DFT results

crystal  space group  system  functional  remark  result  measured
IrRu  P3m1  -  DFT (r2SCAN)  -  ρ<sub>ph</sub>(300 K) in the ab plane 7.368 micro-ohm cm; c-axis resistivity due to electron-phonon scattering at 300 K 13.40 micro-ohm cm; e-ph coupling constant 0.545; conduction-electron mean free path at 300 K 6.153 nm  -
Cu3Au-type Ir<sub>3</sub>Ti  -  -1% equibiaxial strain in (111)  MS2  -  cell volume per atom 13.8 A^3/atom  unstrained Ir3Ti (Pm-3m): volume = 14.21 Å³/atom (diffraction)
BrI<sub>4</sub>InK<sub>4</sub>  Cm  -  hybrid DFT (HSE06)  -  computed band-gap energy 3.40 eV  -
MoNi5  Cmmm  at 2 GPa  hybrid DFT (HSE06)  -  cell volume per atom 11.1 A^3/atom  -
Ni2SnSb  P-6m2  -  HISS+SOC  -  electronic DOS in a window of about ±0.4 eV centered on the Fermi energy 0.287 states/eV per atom  -
BN  Fm-3m  -  B1WC  -  cell volume per atom 5.2 A^3/atom  BN (F-43m): volume = 5.91 Å³/atom (diffraction)
Mg<sub>2</sub>NiZn  P4/mmm  -  DFT (PBEsol)  -  ρλ perpendicular to the c-axis 9.264 10⁻¹⁶ Ω m²; ρλ along the c-axis 9.049 10⁻¹⁶ Ω m²; Hill-averaged Poisson ratio 0.300; longitudinal wave velocity of the polycrystalline aggregate 5.125 km s⁻¹; transverse wave speed c<sub>T</sub> in a polycrystalline solid 2.737 km s⁻¹; θ<sub>D</sub> from elastic constants 367.7 K  -
Bi<sub>3</sub>Ge<sub>2</sub>O<sub>10</sub>Sb  P1  -  DFT (PBEsol)  -  cell volume per atom 14.4 A^3/atom  -
Cs<sub>2</sub>I<sub>2</sub>KNaO  Immm  +1.2% equibiaxial strain in (001)  vdW-DF-cx  -  computed band-gap energy 1.58 eV  -
PbSSeSn  C2/m  -  DFT (PBEsol)  -  cell volume per atom 25.9 A^3/atom  -
Br<sub>4</sub>Cu<sub>2</sub>KLi  I222  -  DFT (LDA)  -  average electronic part of the relative permittivity 3.629; direction-averaged n(0) 1.905  -
AgTlSe2  R-3m  -  hybrid DFT (HSE06)  -  wavenumber of the lowest-lying optical phonon at the Brillouin zone centre (negative if imaginary) -66.04 1/cm  -
Hg<sub>4</sub>Se<sub>3</sub>SnTe<sub>2</sub>  R3m  -  DFT (PBEsol)  without LO-TO splitting  highest Γ-point phonon frequency 152 1/cm  -
MoSi<sub>2</sub>Ti  Pmn2<sub>1</sub>  -  DFT (LDA)  doubtful: it includes the strain energy of another functional's geometry  heat of formation -0.58 eV/atom  -
AgCuGa<sub>2</sub>O<sub>4</sub>  P-6m2  at 4.5 GPa  DFT (r2SCAN)  without LO-TO splitting  highest Γ-point phonon frequency 765 1/cm  -
NbGa3  I4/mmm  -  MACE-MPA-0 (machine-learned potential)  -  frequency of the highest optical mode at Γ in the computed cell 240.8 1/cm  -